GGA-PBEsol run on zinc selenide (ZnSe), at the lattice parameters of ZnS (remark: without LO-TO splitting) finished: maximum zone-center phonon frequency (no LO-TO splitting) = 267 cm-1; vs measured: unstrained ZnSe (zinc blende, F-43m): highest zone-centre phonon 205 cm⁻¹ (powder, 300 K, Raman scattering)
r²SCAN run on potassium niobate (KNbO3) (Amm2), relaxed from Pm finished: calculated direct band gap = 3.503 eV
r²SCANh run on Hg2STe (P3m1), +2% biaxial strain in the (0001) plane (remark: doubtful: the k-mesh, or the interpolation on it, may be too coarse) finished: calculated direct band gap = 0.257 eV
GGA-PBEsol run on NiFeMn (P3m1), uniaxially strained by -2.25% along [0001], zero transverse strain finished: density of states within about 0.2 eV of the Fermi energy = 1.230 states/eV per atom, mean carrier speed at the Fermi energy = 2.883 10⁵ m/s, strain energy = 10.05 meV per atom, σ_uniaxial (tensile > 0) = -13.77 GPa
PET-MAD-S 1.6 (machine-learned potential) run on ZrHf4N5 (I4/mmm) finished: volume = 11.7 Å^3/atom
PET-OMat-S+D3(BJ) (machine-learned potential) run on ZrHfSe4 (I-4m2), uniaxially strained by +3% along [001], zero transverse strain (remark: without LO-TO splitting) finished: maximum zone-center phonon frequency (no LO-TO splitting) = 206 cm-1
GGA-PBE run on NiPt3Te4 (R3m) finished: calculated bandgap = 0.00 eV
SCAN run on SnSi7C8 (Pm) finished: harmonic mean of the directional hole effective masses = 0.649 m_e
PBE+U run on Fe5LiF12 (Cmmm) finished: largest atomic spin magnetic moment = 4.150 μ_B
GGA-PBE run on TmNaO2 (I41/amd), (001) plane strained biaxially by +1.5% finished: largest atomic spin magnetic moment = 1.818 μ_B, strain energy = 4.048 meV per atom, average in-plane stress (σ_xx + σ_yy)/2 (tensile > 0) = 3.286 GPa
PBEsol+D3(BJ) run on Zn6MgO7 (R3m) (remark: doubtful: it includes the strain energy of another functional's geometry) finished: formation energy per atom = -1.66 eV atom⁻¹
MACE-MPA-0 (machine-learned potential) run on scandium aluminate (ScAlO3) (Pm-3m) finished: incompressibility = 216 GPa; vs measured: ScAlO3 (GdFeO3-type perovskite, Pnma): bulk modulus 218 GPa (isothermal, from high-pressure compression)
DFT-LDA run on gallium antimonide (GaSb) (I-4m2) finished: volume = 22.3 Å^3/atom
GGA-PBE run on Mn2SSe (P-6m2), uniaxial strain ε = -2% along [1-100] finished: mean carrier speed at the Fermi energy = 2.882 10⁵ m/s, largest atomic spin magnetic moment = 3.471 μ_B
MACE-MPA-0 (machine-learned potential) run on CuLi2RbO2 (I4mm) (remark: doubtful: it relaxed to a cell whose proportions differ from the given one's by over 8%) finished: formation energy per atom = -1.35 eV atom⁻¹
PBE+U run on CrZnKF6 (Imma) finished: lattice parameter along the a axis = 7.248 Å, b = 7.434 Å, lattice parameter c = 10.57 Å